Simulation summary

formula, symmetry, system, theory, remark, result, experiment
CsLiClBr, "R3m, rhombohedral", -, DFT-PBE, -, heat of formation -1.71 eV atom⁻¹, -
K2SnGeCl6, P4/mmm, at 8 GPa, DFT-PBEsol, -, (V − V_0)/V_0 -17.77 %, -
BiSbTe3, -, "sheet, +2% biaxial strain in its plane", DFT (LDA), without LO-TO splitting, maximum zone-center phonon frequency (no LO-TO splitting) 167 cm-1, -
Sr2TiSnO6, "I4/m, tetragonal", uniaxial strain ε = +1% along [001], PET-OMAD-S (machine-learned potential), -, average volume per atom 12.5 Å³/atom, -
Si3C2Ge, P3m1, -, PET-MAD-S 1.6 (machine-learned potential), -, c11 253.5 GPa; c12 80.28 GPa; c13 66.88 GPa; c33 252.3 GPa; c44 -34.39 GPa, -
Sb2FeGaO6, "R3, rhombohedral", -, WC, -, maximum site-projected spin moment 3.883 μ_B, -
GeCrTe3, -, "isolated sheet, in-plane strain: +1.6%, biaxial", DFT-PBEsol, -, average nearest-neighbour interatomic distance 2.597 Å; height difference Δz between the highest and lowest atoms 3.340 Å; minimum distance from Cr to its nearest neighbors 2.742 Å; maximum distance from Cr to its first-shell neighbors 2.742 Å, -
anti-Ruddlesden-Popper Ca4P2O, -, using the Ca4As2O cell parameters, HSE06@PBE, -, calculated band gap 2.35 eV, -
AuCuIn2O4, C2/m, -2.4% uniaxial strain along [100], DFT-PBEsol, doubtful, hole effective mass m_h* harmonically averaged over directions 1.117 mₑ, -
YSc2N3, "P-3m1, trigonal", "+1.6% strain along [1-100], no Poisson relaxation", DFT-PBE, without LO-TO splitting, maximum zone-center phonon frequency (no LO-TO splitting) 590 cm-1, -
TaNb3N4, "Pmm2, orthorhombic", uniaxial strain ε = -3% along [010], DFT-PBE, doubtful: the gap is so narrow that the bands may be inverted, hole effective mass m_h* harmonically averaged over directions 0.830 mₑ, -
ZrPtSi, "F-43m, cubic", -1.5% biaxial strain parallel to (001), DFT-PBE, without LO-TO splitting, maximum zone-center phonon frequency (no LO-TO splitting) 272 cm-1, -
PbZrO2Se, "P4mm, tetragonal", -2% biaxial strain parallel to (100), DFT-PBE, -, calculated minimum direct band gap 2.343 eV, -
SiGe, R3m, +1% biaxial strain in the (0001) plane, GFN1-xTB (tight binding), -, strain energy per atom 2.186 meV per atom; avg. in-plane stress (+ = tension) 1.482 GPa, -
Ga6AlP2As5, R3m, "+2% uniaxial strain along [0001], other dimensions held", DFT-PBEsol, -, hole effective mass m_h* harmonically averaged over directions 0.119 mₑ; strain energy per atom 3.805 meV per atom; uniaxial tensile stress (negative in compression) 2.898 GPa, -
CsCu2Cl3, "Cmcm, orthorhombic", "biaxially strained by +4.5% in the (001) plane, cell otherwise fixed", DFT-PBEsol, -, calculated minimum direct band gap 1.859 eV, "CsCu2Cl3 (Cmcm): optical gap 4.33 eV (film, 90 K, optical absorption)"
SnPtS2Se2, "Pm, monoclinic", uniaxial strain ε = -2.4% along [010], PBE+D3(BJ), -, average volume per atom 21.3 Å³/atom, -
Y2FeAl3, "R-3m, rhombohedral", -, PET-OMat-S (machine-learned potential), -, average volume per atom 19.1 Å³/atom, -
CaInAs, P63/mmc, -, MACE-MPA-0 (machine-learned potential), -, heat of formation -0.45 eV atom⁻¹, -
RhCoCuNi, "C2, monoclinic", -, DFT-r2SCAN, -, magnetic moment per atom 0.94 μB per atom, -
SnCdS2, P4/mmm, -, WC, doubtful, mean Fermi velocity ⟨v_F⟩ 6.609 10⁵ m/s, -
lithium indium oxide, "R-3m, rhombohedral", -, PBE0@PBE, -, calculated band gap 4.60 eV, "LiInO2 (I41/amd): optical gap 4.0 eV (from a Tauc plot, at an unstated temperature, by diffuse reflectance, on a powder)"
WMoS2Se2, Pm, -, GFN1-xTB (tight binding), without LO-TO splitting, maximum zone-center phonon frequency (no LO-TO splitting) 421 cm-1, -
Pb3HfZr2O9, "P3m1, trigonal", -, DFT-PBEsol, -, ε(0) 48.9, -
B1 yttrium monoselenide, -, -, PET-OMAD-S (machine-learned potential), -, average volume per atom 23.0 Å³/atom, volume 23.76 Å³/atom (diffraction)
Mo3ReS4Se4, "P-6m2, hexagonal", -1% biaxial strain parallel to (0001), PBE+D3(BJ), -, average volume per atom 18.2 Å³/atom, -
BaLi2Se2, "I4/mmm, tetragonal", -, PET-OMat-S (machine-learned potential), -, G_Hill 20.86 GPa; E_Hill 52.73 GPa; c11 81.99 GPa; c12 10.72 GPa; c13 21.62 GPa; c33 63.58 GPa, -
α-sodium cobalt oxide, -, -, DFT-PBE, -, lowest q = 0 optical phonon frequency ν_opt (minus sign if imaginary) 187.0 cm-1, -
villiaumite (sodium fluoride), -, -, DFT-PBE, without LO-TO splitting, maximum zone-center phonon frequency (no LO-TO splitting) 229 cm-1, highest zone-centre phonon 250.5 cm⁻¹
Ba2HfSi2O8, "P4bm, tetragonal", -, MACE-MPA-0 (machine-learned potential), without LO-TO splitting, maximum zone-center phonon frequency (no LO-TO splitting) 1017 cm-1, -
Zn4Te2SSe, "C2, monoclinic", "ordered, space group C2", AM05, -, average volume per atom 24.5 Å³/atom, -
FePtPdNi, "Pmmm, orthorhombic", +1.5% biaxial strain parallel to (010), WC, -, magnetic moment per atom 1.16 μB per atom, -